Calculated properties

LiYPtSi in F4̄3m by HSE -> ΔEf -0.94 eV per atom
ZnIn₂GeN₄ in I4̄2m by SevenNet-l3i5 (machine-learned potential) -> average volume per atom 13.8 Å³/atom
In₄BiP₃ in P4̄3m by BLYP -> average volume per atom 31.9 Å³/atom
Zr₄Si₃Ge₅ in Cm by r²SCAN -> ρ 6.354 g/cm^3, mean distance to the closest neighbouring atom 2.634 Å, a-axis lattice constant 7.527 Å, b-axis length 7.453 Å, unit-cell edge length c 7.798 Å, lattice parameter β (conventional cell) 104.0 degrees
copper(II) fluoride (CuF₂) in Cmce by r2SCAN+rVV10 -> average volume per atom 11.1 Å³/atom [expt.: CuF2 (P21/c): volume = 11.57 Å³/atom (diffraction)]
RbIn₂TlSe₄ in P6̄m2 by HSE -> calculated band gap 1.36 eV
SnGe₂SiO₈ in P4̄ by r²SCAN -> Voigt–Reuss–Hill shear modulus 14.16 GPa, isotropic Young's modulus in the Voigt–Reuss–Hill (VRH) scheme 35.53 GPa, elastic tensor component C11 54.22 GPa, elastic tensor component C12 -10.33 GPa, elastic tensor component C13 21.96 GPa
Li2BiSbS4 in P2/m by r2SCAN+D3(BJ) -> average volume per atom 20.4 Å³/atom
AGSe (AgGaSe₂) in Amm2 by N12 -> DOS within ~0.4 eV of EF 0.218 states/eV per atom
BaSrAg2Zn2 in P-3m1 by LDA -> ΔEf -0.24 eV per atom
CdZnTe₂ in Pmm2 by MACE-MPA-0 (machine-learned potential) -> ΔEf -0.48 eV per atom
CdZn₂S₃ in I4̄m2 by PET-OMAD-S (machine-learned potential) (remark: without LO-TO splitting) -> ω_max(Γ) 314 cm^-1
Zr₂TiAg₃Zn₃In₃ in Cmm2 by GGA-PBEsol -> DOS within ~0.4 eV of EF 0.495 states/eV per atom, Voigt–Reuss–Hill shear modulus 42.28 GPa, isotropic Young's modulus in the Voigt–Reuss–Hill (VRH) scheme 111.9 GPa, maximum zone-centre vibrational frequency of the computational cell 221.8 cm^-1, ΔE_mix vs. P4mm TiAgZnIn and P4mm ZrAgZnIn 2.739 meV/atom, Voigt-Reuss-Hill Poisson ratio ν_VRH 0.324
Tl₂PBi in I4̄2d by AM05 -> calculated band gap 0.00 eV
B20 ruthenium monosilicide by PBEsol+DMFT -> largest local d moment surviving at long times in the paramagnet 0.070 μB, highest instantaneous on-site magnetic moment of the d electrons 1.424 μB
B2 CoGa in Pm3̄m, -1% uniaxial strain along [001] by PET-OMAD-S (machine-learned potential) -> energy relative to the unstrained structure 0.239 meV/atom, σ_uniaxial (tensile > 0) -0.802 GPa
Sc2ZnAl in P4/mmm by HSE -> elastic tensor component C13 65.97 GPa, elastic tensor component C33 111.5 GPa, elastic tensor component C44 91.22 GPa, Voigt-Reuss-Hill Poisson ratio ν_VRH 0.227, vL (polycrystal) 6.179 km/s, transverse sound velocity vt of the polycrystalline aggregate 3.670 km/s
α-germanium telluride, -0.5% uniaxial strain along [1-100] by MACE-MPA-0 (machine-learned potential) -> average volume per atom 28.6 Å³/atom [expt.: unstrained GeTe (Fm-3m): volume = 27.16 Å³/atom (diffraction)]
Cd₂Ge₂PAs₃ in C2 by GGA-PBEsol -> lowest optical-branch frequency at the BZ center (negative for an imaginary mode) 45.12 cm^-1
O1-nickel dioxide in P3̄m1, +0.8% uniaxial strain along [1-100] by M06-SX -> calculated band gap 3.07 eV
KAlH₂ in Cmcm by WC -> conduction-band effective mass 0.28 mₑ
FrKF₂ in R3̄m, -3.6% biaxial strain in the (0001) plane, other dimensions held by HSE06+BSE -> binding energy of the first direct exciton 0.859 eV, energy of the lowest optically active exciton 6.430 eV, index of refraction at 589 nm (excitons included) 1.632
NaCaAt₃ in P6₃/mmc by r2SCAN+D3(BJ)-ATM -> ΔEf -1.51 eV per atom
MgZnSi2N4 in I-4 by vdW-DF (remark: doubtful: it includes the strain energy of another functional's geometry) -> ΔEf -1.12 eV per atom